Simulation summary

compound	space group	case	theory	remark	result	observed
Hf₂PdAu₃	P4mm, tetragonal	-	PET-OMAD-S (machine-learned potential)	-	lowest zone-center optical phonon frequency (negative if imaginary) 67.50 cm⁻¹	-
In₃GaTe₂Se₂	R3m, rhombohedral	shear strain of +2.25% between the [11̄00] and [112̄0] directions	r²SCAN+D3(BJ)	-	total energy per atom referenced to zero strain 1.132 meV/atom; shear stress τ 0.514 GPa	-
Ga2AlN2As	P3m1	-	PET-MAD-S 1.6 (machine-learned potential)	-	bulk elastic modulus 132 GPa	-
HfMoCo₄	F4̄3m, cubic	-	PBEsol	-	cell volume per atom 12 Å³ per atom	-
Be2ZnHgSe4	I-4	-	r2SCAN	-	enthalpy of formation -0.7 eV per atom	-
Zr₂RuRh	Fm3̄m, cubic	-	PBEsol	-	cell volume per atom 17 Å³ per atom	-
BeHgS₂	P4̄m2, tetragonal	-	PET-OMAD-S (machine-learned potential)	-	mean phonon thermal conductivity κ_ph at a temperature of 300 K 5.114 W/m-K; κ_L (⊥ c, 300 K) 6.457 W/m-K; phonon thermal conductivity along the c-axis at room temperature 2.429 W/m-K; mean phonon thermal conductivity κ_ph at room temperature, excluding phonon-isotope scattering 5.154 W/m-K	-
BaTi₂O₅ (barium dititanate)	Pmmn, orthorhombic	-	PET-MAD-S 1.6 (machine-learned potential)	without LO-TO splitting	highest optical phonon frequency at Γ 889 cm⁻¹	BaTi2O5 (C2): highest zone-centre phonon 881.5 cm⁻¹ (confocal Raman)